DFT results

Compound; Symmetry; System; experimental value; Functional; Result
MoV6W; P4/mmm; -; -; DFT (r2SCAN); mean atomic volume 13.8 A^3/atom
BaBr2Cl2Cs2; I4/mmm; -; -; DFT (r2SCAN); formation energy -2.41 eV atom⁻¹
C2MoW; P-6; -; C2MoW (hexagonal, P-6m2): band gap = 0 eV (a metal, no gap); hybrid DFT (HSE06); calculated band gap E_g 0.00 eV
AsCu3S4; P-43m; +1.6% (001) biaxial strain; unstrained AsCu3S4 (Pmn21): volume = 18.46 Å³/atom (diffraction); PBEsol+D3; mean atomic volume 17.7 A^3/atom
HfW2C2; Immm; on the lattice of TiW2C2; -; DFT (r2SCAN); D(E) averaged from about 0.2 eV below to about 0.2 eV above E_F 0.364 states/eV per atom
GeSn; C2/m; -; -; GFN1-xTB (tight binding); mean atomic volume 28.2 A^3/atom
TiMo5Al2C4; P3m1; -; -; PET-OMAD-S (machine-learned potential); "C44 138.2 GPa; VRH Poisson's ratio 0.272; polycrystalline longitudinal elastic wave velocity v_l 6.907 km s⁻¹; shear sound speed (polycrystalline) 3.866 km s⁻¹; Debye temperature from elastic constants 557.5 K"
AuBa2LaO6; Fm-3m; -; -; PET-MAD-S 1.6+D3(BJ) (machine-learned potential); "polycrystalline shear modulus in the Voigt-Reuss-Hill approximation 47.83 GPa; VRH Young's modulus 126.5 GPa; C11 261.1 GPa; C12 47.32 GPa; C44 26.00 GPa; VRH Poisson's ratio 0.322"